Compound	Space group	Case	Theory	Result	experiment
Gd2YAg2Al	I4mm	-	HSE06	net magnetization 2.42 μB/atom	-
ScGaAl2N4	P3m1	-1.5% uniaxial strain along [0001]	SCAN	E<sub>strained</sub> − E<sub>unstrained</sub> 2.174 meV/atom; uniaxial stress (+ tensile, − compressive) -3.834 GPa	-
MoCuNi2	I-4m2	-	HSE06	computed energy band gap 0.00 eV	-
Ta<sub>3</sub>In	P4/mmm, no. 123	-	PBEsol	DOS within ~0.2 eV of E<sub>F</sub> 0.555 states/eV per atom; mean Fermi speed 3.610 10⁵ m/s; Voigt–Reuss–Hill shear modulus 79.75 GPa; VRH-averaged elastic modulus E 206.8 GPa; elastic constant C<sub>11</sub> 254.1 GPa; elastic constant C<sub>12</sub> 152.2 GPa	-
LiGaSe<sub>2</sub> (lithium gallium selenide)	P-4m2, no. 115	-	PBEsol	elastic constant C<sub>33</sub> 55.27 GPa; elastic constant C<sub>44</sub> 15.36 GPa; Poisson's ratio (Hill) 0.322; longitudinal sound velocity v<sub>l</sub> (polycrystalline) 3.856 km s⁻¹; v<sub>t</sub> (polycrystal) 1.976 km s⁻¹; Debye temperature from elastic wave velocities 232.5 K	-
Ga<sub>2</sub>AlSbAs<sub>2</sub>	C222, no. 21	-	BEEF-vdW	ΔH<sub>f</sub> 0.05 eV per atom	-
LuZr<sub>2</sub>NbO<sub>8</sub>	I-4, no. 82	-	r2SCANh	computed energy band gap 4.72 eV	-
NbMoSeTe<sub>3</sub>	P3m1, no. 156	biaxially strained by -1.5% in the (0001) plane	PBEsol+DMFT	largest persistent d-electron local moment in the paramagnet 0.282 μB; largest instantaneous d-electron local moment 1.780 μB; quasiparticle mass enhancement 1/Z 1.166	-
AlInSbBi	Pmm2, no. 25	-	PET-MAD-S 1.6 (machine-learned potential)	average volume per atom 33.6 Å³ per atom	-
ZnHOF	R3m, no. 160	initial structure: R3m	SOGGA11	average volume per atom 11.9 Å³ per atom	ZnHOF (Pnma): volume 9.38 Å³/atom (diffraction)
CaAuAs	P-6m2, no. 187	[1-100] axis strained uniaxially by +4.5%	MN12-SX	computed energy band gap 0.00 eV	-
CuNO3	R-3c	-	r2SCAN	average volume per atom 9.9 Å³ per atom	-
rock-salt InN	Fm-3m	+1.5% uniaxial strain along [110]	SevenNet-l3i5 (machine-learned potential)	E<sub>strained</sub> − E<sub>unstrained</sub> 1.937 meV/atom; uniaxial stress (+ tensile, − compressive) 3.137 GPa	-
WRu	Pmma	-	PBEsol	lowest zone-center optical phonon frequency (negative if imaginary) 62.55 cm-1	-
CaBi<sub>2</sub>SnO<sub>6</sub>	R3, no. 146	[11-20] axis strained uniaxially by -0.5%	HSE06	computed energy band gap 4.32 eV	-
AgAsN<sub>2</sub>	I-42d, no. 122	-	r2SCAN	average volume per atom 12.8 Å³ per atom	-